GeNiO3 (space group R32), R32 site ordering, fraction of unlike pairs = 88% | DFT-PBEsol (remark: not the ground state) | shear modulus (Hill average): 103.5 GPa | Young's modulus (Hill average): 268.4 GPa | highest zone-centre vibration of the computed cell: 664.5 cm⁻¹ | largest spin moment on one atom: 1.557 μB | energy relative to the R-3 order with 25% unlike pairs: 39.22 meV/atom | Poisson's ratio (Hill average): 0.296
SrTaO3 (space group I4/mcm) | SevenNet-l3i5 (machine-learned potential) | formation energy: -2.87 eV/atom
AgPt4Sb3Sr2 (space group P-4m2) | DFT-PBEsol (remark: doubtful) | density of states within about 0.2 eV of the Fermi level: 0.393 states/eV per atom
SnSi7C2 (space group Cm), +1.6% biaxial strain in the (001) plane | DFT-PBEsol | theoretical band gap: 0.00 eV
Co2Fe2Ga (space group R-3m) | HSE03 | theoretical band gap: 0.00 eV
Al4CaN8SrZn4 (space group P1) | SevenNet-0 (machine-learned potential) | formation energy: -0.79 eV/atom
Ge4Ru (space group P3121) | DFT-r2SCAN | shear modulus (Hill average): 43.62 GPa | Young's modulus (Hill average): 115.6 GPa | elastic constant C11: 151.2 GPa | elastic constant C12: 90.57 GPa | elastic constant C13: 76.49 GPa | elastic constant C33: 209.6 GPa
Ge3Si10Sn (space group R3m) | DFT-HSE06 (remark: doubtful: it includes the strain energy of another functional's geometry) | formation energy: 0.06 eV/atom
BeHg2MgTe4 (space group P3m1) | PET-MAD-S 1.6 (machine-learned potential) | formation energy: -0.43 eV/atom
HfTiPtS6 (space group P3m1) | r²SCAN+D3(BJ) | mean electron effective mass: 0.94 m_e
Sr6In2O (space group Fm-3m), -1% uniaxial strain along [111] | MACE-MPA-0 (machine-learned potential) | energy relative to the unstrained cell: 0.536 meV/atom | uniaxial stress, positive in tension: -0.508 GPa
GdLa3O (space group P4/mmm) | DFT-r2SCAN | elastic Debye temperature: 214.5 K
Al2O7Ti2 (space group C2/m) | DFT-HSE06 | theoretical smallest direct gap: 4.936 eV
AsGaHNa (space group P63mc) | DFT-PBEsol | density: 3.799 g/cm³ | mean distance to the nearest neighbour: 2.059 Å | lattice constant a: 3.976 Å | lattice constant c: 10.77 Å | mean distance from the Ga site to its first shell of neighbours: 1.680 Å
Li2PtSr (space group Cmcm) | DFT-r2SCAN | density of states within about 0.2 eV of the Fermi level: 0.278 states/eV per atom | shear modulus (Hill average): 16.78 GPa | Young's modulus (Hill average): 43.17 GPa | Poisson's ratio (Hill average): 0.286 | longitudinal speed of sound in a polycrystal: 3.210 km/s | transverse speed of sound in a polycrystal: 1.757 km/s
C10H20N6NiO8S2 (space group P-1), at 2 GPa | DSH | theoretical band gap: 6.89 eV
CoPt3 (space group Pmmn) | EAM (force field) | lowest optical phonon at the zone centre (negative if imaginary): 73.08 cm⁻¹
Hf2OsP2Pd (space group P-4m2) | DFT-r2SCAN | bulk modulus: 172 GPa
Fe10Ga5Sn (space group Immm) | DFT (LDA) | net magnetic moment: 1.14 μB/atom
CsK5Sb2 (space group P3m1) | DFT-PBEsol | volume: 43.8 Å³/atom
FeCo2Sn (space group P4/mmm), +1.6% biaxial strain in the (001) plane | optPBE-vdW | net magnetic moment: 1.36 μB/atom; vs observed: FeCo2Sn (Fm-3m): saturation moment per atom = 1.295 μB (film, 5 K, magnetometry)
MnNb4 (space group C2/m) | r²SCAN+rVV10 | density of states within about 0.2 eV of the Fermi level: 0.806 states/eV per atom
Al3LaPd4 (space group C2/m) | PET-OMat-S (machine-learned potential) | bulk modulus: 102 GPa
CW2 (space group P-31m) | DFT (LDA) | volume: 12.1 Å³/atom
Nb2Pd (space group Fmmm) | TM | theoretical band gap: 0.00 eV
GaInNNi6 (space group P4/nmm) | PBEsol+DMFT | largest lasting moment of a d shell in the paramagnet: 0.075 μB | largest instantaneous moment of a d shell: 1.044 μB | mass enhancement of the quasiparticles: 1.436
Ag2NiSn (space group P4/nmm) | vdW-DF-C09 | volume: 16.5 Å³/atom
Cu5Hg (space group Cmmm) | MACE-MPA-0 (machine-learned potential) | shear modulus (Hill average): 38.52 GPa | Young's modulus (Hill average): 104.1 GPa | Poisson's ratio (Hill average): 0.351 | longitudinal speed of sound in a polycrystal: 3.983 km/s | transverse speed of sound in a polycrystal: 1.910 km/s | elastic Debye temperature: 268.0 K
Al3Pt2Rh (space group P4/mmm) | DFT-PBEsol | volume: 13.9 Å³/atom
VCo2Pb (space group Fm-3m) | DFT (LDA) | formation energy: 0.23 eV/atom
HgS3TeZn3 (space group R3m), (0001) in-plane biaxial strain of -0.8% | DFT-r2SCAN | energy relative to the unstrained cell: 1.130 meV/atom | mean in-plane stress, positive in tension: -0.945 GPa
LiCd2GaS4 (space group I-4), +4.5% biaxial strain in the (001) plane, other dimensions held | DFT-HSE06 | mean distance to the nearest neighbour: 2.429 Å | shortest distance from S to its first shell of neighbours: 2.332 Å | longest distance from S to its first shell of neighbours: 2.635 Å